crystal; space group; case; functional; remark; result; measured
Gd3UO4Br4; Amm2; -; DFT-HSE06; -; theoretical monolayer bandgap Eg 2.27 eV; -
titanium diphosphide (TiP₂); Pnma, orthorhombic; hole transport; r2SCAN + spin-orbit coupling; The undoped crystal's own electrons and holes change the coefficient by 10 μV/K or more up to 10²¹ per cm³ at 300 K, up to 10²¹ at 600 K and up to 10²¹ at 900 K, and the second set's often at heavier doping and lower temperature too. Those values, of which some even have their sign reversed, hang on the overlap, and on giving electrons and holes the same relaxation time. r2SCAN can close a real gap; thermopower S with 1e+21 carriers/cm³ at 900 K -11 μV/K; -
vanadium pentoxide (V₂O₅); Cc, monoclinic; -; DFT-r2SCAN; -; "V RMS displacement per axis at 0 K 0.043 Å; O RMS displacement per axis at 0 K 0.066 Å"; -
MnAuAl₂; P4/mmm, tetragonal; -; r2SCAN + spin-orbit coupling; -; "manganese orbital moment m_orb for S ∥ c 0.015 μ_B; manganese orbital moment m_orb for S ∥ a 0.019 μ_B"; -
rhombohedral LaAlO3; R-3c; N on O's site next to Sr on La's site; DFT-r2SCAN; the host may rearrange around N_O–Sr_La(+1); metastable (+/0) defect level above the top of the valence band 0.46 eV; -
PtAuSbO₆; C2/c, monoclinic; -; DFT-r2SCAN; -; "E above hull 58 meV per atom; atomization energy per atom 3.93 eV atom⁻¹; density 9.04 g cm⁻³; ΔHf (incl. SOC) -0.755 eV atom⁻¹"; -
MnRh₂Zn; P4/mmm, tetragonal; -; r2SCAN + spin-orbit coupling; -; "Mn orbital moment for magnetization along [1 −1 0] 0.020 μ_B; Rh orbital moment for magnetization along [1 −1 0] -0.001 μ_B; manganese orbital moment m_orb for S ∥ c 0.024 μ_B; rhodium orbital moment m_orb for S ∥ c 0.005 μ_B"; -
orthorhombic antimony trisulfide; -; -; r2SCAN + spin-orbit coupling; -; thermoelectric power of the undoped crystal at 600 K with density-of-states scattering -742 μV/K; -
AuSnSe₂; R-3m, rhombohedral; -; r2SCAN+rVV10; -; "main component Vzz of the EFG tensor at Au -39.8 ×10²¹ V/m²; asymmetry parameter of the electric field gradient at Au 0.00; size of the Au NMR quadrupolar coupling CQ 526 MHz; highest NQR transition frequency for Au 263 MHz"; -
Ra₂CeIrO₆; Fm-3m, cubic; -; DFT-r2SCAN; -; Fermi-level DOS including spin-orbit effects 0.18 per eV per atom; -
Y₂Ir₂Ge; C2/c, monoclinic; Mössbauer signal from 193Ir nuclei; DFT-r2SCAN; -; "Ir quadrupole splitting -5.34 mm/s; main component Vzz of the EFG tensor at Ir -30.8 ×10²¹ V/m²; asymmetry parameter of the electric field gradient at Ir 0.89"; -
LaBi3S6; P21/m; -; HSE06 + spin-orbit coupling; -; thermoelectric power of the undoped crystal at 600 K with density-of-states scattering -780 μV/K; -
NiPt₆In; P4/mmm, tetragonal; -; DFT-r2SCAN; -; "mean atoms-in-molecules (AIM) charge on Ni 0.62 e; mean atoms-in-molecules (AIM) charge on Pt -0.29 e; mean atoms-in-molecules (AIM) charge on In 1.15 e"; -
zirconium trisulfide (ZrS₃); Cmcm, orthorhombic; -; r2SCAN + spin-orbit coupling; The undoped crystal's own electrons and holes change the coefficient by 10 μV/K or more up to 10¹⁸ per cm³ at 900 K, and the second set's often at heavier doping and lower temperature too. Those values hang on the gap, and on giving electrons and holes the same relaxation time. r2SCAN usually makes a gap too narrow. HSE06 gives these bands a gap of 1.82 eV; ni at 600 K 7.4e+14 cm^-3; -
Cu₃PSe₃S; Cm, monoclinic; -; DFT-r2SCAN; -; effective mass of the hole polaron 0.48 m₀; -
Nb₆CoRu; Pm-3, cubic; -; r2SCAN + spin-orbit coupling; -; "magnetocrystalline anisotropy K 0.077 MJ/m³; magnetocrystalline anisotropy energy 0.064 meV per magnetic atom"; -
K₈Au₂O₃; C2/m, monoclinic; Mössbauer signal from 197Au nuclei; r2SCAN+rVV10; -; "Au quadrupole splitting 0.25 mm/s; main component Vzz of the EFG tensor at Au 2.11 ×10²¹ V/m²; asymmetry parameter of the electric field gradient at Au 0.89"; -
Sr₂AuGa; P2₁/m, monoclinic; -; DFT-r2SCAN; -; "main component Vzz of the EFG tensor at Au -37.3 ×10²¹ V/m²; asymmetry parameter of the electric field gradient at Au 0.33; size of the Au NMR quadrupolar coupling CQ 493 MHz; highest NQR transition frequency for Au 251 MHz"; -
SrGaSbO; P6₃mc, hexagonal; -; DFT-r2SCAN; -; effective mass of the hole polaron 0.52 m₀; -
tetradymite-type Sb₂Te₂Se; -; -; HSE06 + spin-orbit coupling; -; thermoelectric power of the undoped crystal at 300 K with density-of-states scattering -19 μV/K; -
Y2Au4ZnIn; P4/mmm; 197Au Mössbauer spectrum; DFT-r2SCAN; -; Au quadrupole splitting -0.10 mm/s; -
Fe₄Ni₁₅Ir; P4/mmm, tetragonal; -; r2SCAN + spin-orbit coupling; -; "iridium orbital moment m_orb for S ∥ c 0.181 μ_B; Ir orbital moment for magnetization along [110] 0.219 μ_B"; -
BiAuO₂; R-3m, rhombohedral; -; DFT-r2SCAN; -; "size of the Au NMR quadrupolar coupling CQ 521 MHz; highest NQR transition frequency for Au 260 MHz"; -
jeppeite (K2Ti6O13); C2/m; on the r2SCAN structure; G0W0 and the Bethe-Salpeter equation, for the lowest exciton, which may be dark or indirect; estimated for the indirect exciton, with the direct one at 3.77 eV; theoretical optical gap E_opt 3.71 eV; band gap 3.5 eV (powder)
CuInSeS; I2₁2₁2₁, orthorhombic; -; GW (G0W0 from HSE06); -; "theoretical lowest direct bandgap 1.25 eV; theoretical band gap with SOC 1.24 eV; theoretical direct gap Eg,dir with spin-orbit coupling included 1.24 eV"; CuInSeS (alloy, I-42d): band gap 1.2 eV
Ag₂CuBr₆; P2₁/c, monoclinic; -; DFT-HSE06; -; theoretical band gap 0.70 eV; -
Ni2Pd6Pt; C2/m; -; r2SCAN + spin-orbit coupling; -; "magnetocrystalline anisotropy K 0.15 MJ/m³; magnetocrystalline anisotropy energy 0.059 meV per magnetic atom"; -
Mo₂Rh₅Ir; Amm2, orthorhombic; Mössbauer signal from 193Ir nuclei; DFT-r2SCAN; -; "Ir quadrupole splitting -0.72 mm/s; main component Vzz of the EFG tensor at Ir -4.35 ×10²¹ V/m²; asymmetry parameter of the electric field gradient at Ir 0.66"; -
Na4ZnNp3N8; R-3m; -; DFT-r2SCAN; -; E above hull 76 meV per atom; -
V₅Zn₂; I4/mmm, tetragonal; -; r2SCAN + spin-orbit coupling; -; "magnetocrystalline anisotropy K 0.036 MJ/m³; magnetocrystalline anisotropy energy 0.0074 meV per magnetic atom"; -
P63/mmc NiSb(0001) on Pm-3m LaSn3(111); -; -; r2SCAN+rVV10; the work of separation and contact potential missed their lab checks; ideal work of separation (W_sep) 1.63 J/m2; -
Ca3WO6; R-3; interstitial Ca, in the growth that favours it most; r2SCAN with HSE06 band edges; further charges may be stable; defect formation energy with EF halfway between the VBM and CBM 0.51 eV; -